We ran r2SCAN on Sc3Al2N5 in C2/m, No. 12 and found that its orientationally averaged effective hole mass (harmonic average) is 0.438 m_0.

When trigonal Se in P3121 is calculated with PET-OMat-S+D3(BJ) (machine-learned potential), the c44 is 29.98 GPa and the Voigt-Reuss-Hill Poisson ratio ν_VRH is 0.254. In the lab, Se (P3121) shows a C44 of 18.3 GPa (at room temperature, on a single crystal) and a Poisson's ratio of 0.27 (trigonal, isotropic value calculated from elastic data).

When Cd2AsBr in P3m1, No. 156 is calculated with SevenNet-0 (machine-learned potential) (remark: without LO-TO splitting), the highest phonon wavenumber at q = 0 (without LO–TO splitting) is 197 cm-1.

We ran PET-OMat-S (machine-learned potential) on AgCuAl in P3m1, No. 156 (pressurized to 3 GPa) and found that its volume is 14.7 Å3/atom.

We ran PBEsol on HfGeSi2O8 in I-4m2, No. 119 (biaxial ε_∥ = +1%, (110) plane) and found that its orientationally averaged effective hole mass (harmonic average) is 1.891 m_0, its strain energy per atom is 1.874 meV/atom and its avg. in-plane stress (+ = tension) is 3.187 GPa.

When GeSi5C6 in P31m, No. 157 is calculated with PBE, the low-frequency dielectric constant is 10.7.

We ran PBE on CsRbHfF6 in P3m1, No. 156 and found that its calculated energy band gap is 7.09 eV.

When Co3IrSi8 in Cmmm is calculated with GFN1-xTB (tight binding), the wavenumber of the lowest-lying optical phonon at the Brillouin zone centre (negative if imaginary) is 29.62 cm-1.

When cristobalite-type BPO4 in I-4 is calculated with GW (G₀W₀@PBEsol), the calculated energy band gap is 10.61 eV.

We ran HSE06@PBE on a sheet of MgI2 (+1.6% uniaxial strain in its plane, at right angles to a shortest lattice vector, other dimensions held) and found that its calculated energy band gap is 4.57 eV.

When rock salt LiCl in Fm-3m, No. 225 is calculated with GW (G₀W₀@PBE), the calculated energy band gap is 9.01 eV. As measured, LiCl (Fm-3m) has a band gap of 9.4 eV (rock salt, mostly low-temperature values).

We ran PBE+D3 on LiOH in R3m and found that its energy per atom referenced to the Cmcm structure is -10.31 meV/atom.